Calculated properties

| crystal | space group | case | functional | remark | volume [Å³ per atom] | observed |
|---|---|---|---|---|---|---|
| CsBe4P3 | P4/mmm | - | PBEsol | - | 16.6 | - |
| SrCuPtSn2 | I-4m2, No. 119 | - | r2SCAN+SOC | - | 23.2 | - |
| Au2In | Cmcm, No. 63 | - | MACE-MPA-0 (machine-learned potential) | doubtful: it relaxed to a cell whose proportions differ from the given one's by over 8% | 21.2 | - |
| Ti2C | R-3m | - | LDA | - | 12.5 | - |
| MgZn2O3 | I-4m2 | +2% biaxial strain in the (001) plane | r²SCAN | - | 11.9 | - |
| La3YBi4 | Cmmm, No. 65 | - | vdW-DF2 | - | 38.6 | - |
| Au3In | P4/mmm, No. 123 | - | PET-OMAD-S (machine-learned potential) | - | 18.2 | Au3In (Pmmn): volume 17.98 Å³/atom (diffraction) |
| ordered Co4Si0.5Ge0.5 | P4/m, No. 83 | - | HSE06 | - | 11.7 | - |
| InAlAsBi | P-4m2, No. 115 | - | PBEsol | - | 29.8 | - |
| tetragonal InTe | I4/mcm | - | LDA | - | 30.1 | InTe (Fm-3m): volume 29.22 Å³/atom (diffraction) |
| PdCu3 | P63/mmc, No. 194 | - | MEAM (force field) | - | 12.0 | PdCu3 (P4/mmm): volume 12.50 Å³/atom (diffraction) |
| ordered ScTe0.5Se0.5 | P-6m2, No. 187 | uniaxially strained by +1.5% along [0001] | rSCAN | - | 23.0 | - |
| Pb2CdSnSe4 | R3m, No. 160 | - | optB88-vdW | - | 28.5 | - |
| FrNa2AsO4 | I-42m, No. 121 | - | LDA | - | 16.4 | - |
| TaW5Mo2 | I4/mmm, No. 139 | - | r2SCAN+SOC | - | 16.1 | - |
| Ag3Zn2 | C2/m | - | SG4 | - | 15.5 | - |
| Na2Ga2SSe3 | R3m | - | LDA | - | 23.9 | - |
| CaRuRhAs2 | I-4m2 | - | PBEsol | - | 17.6 | - |
| Mo2Si | I4/mcm | - | HSE06 | - | 14.2 | - |
| Rb2TiCl4Br2 | I4/mmm | - | HSE06 | - | 31.0 | - |
| ordered W0.75Mo0.25 | P4/mmm, No. 123 | - | PBEsol | - | 15.6 | - |
| Sb2Se3 | P-3m1, No. 164 | - | vdW-DF3-opt1 | - | 27.3 | Sb2Se3 (Pnma): volume 26.92 Å³/atom (diffraction) |
| ZnTe | P63/mmc, No. 194 | - | LDA | - | 22.5 | ZnTe (F-43m): volume 28.08 Å³/atom (diffraction) |
| ZnCN2 | I-42d, No. 122 | uniaxially strained by -1% along [110] | HSE06 | - | 13.4 | unstrained ZnCN2 (I-42d): volume 13.16 Å³/atom (293 K, diffraction) |
| BaPb3S4 | Cmmm, No. 65 | uniaxially strained by -1.6% along [010] | PBEsol | - | 26.8 | - |
| Cs2KRbS2 | P-4m2, No. 115 | - | PBEsol | - | 39.5 | - |
| HfTi2In | P4/mmm, No. 123 | - | TM | - | 18.8 | - |
| Sr3N2 | P-3m1 | - | optB88-vdW | - | 23.8 | - |
| SrYAl3Ga | R3m | - | r2SCAN+D3(BJ) | - | 20.9 | - |
| CaGa2S3Se | P1, No. 1 | - | PBEsol | - | 23.1 | - |
| CsLiCuAgBr4 | C2, No. 5 | - | PBE0 | - | 34.3 | - |
| Si2CGe | P-4m2, No. 115 | at p = 5 GPa | r2SCAN+D3(BJ)-ATM | - | 14.4 | - |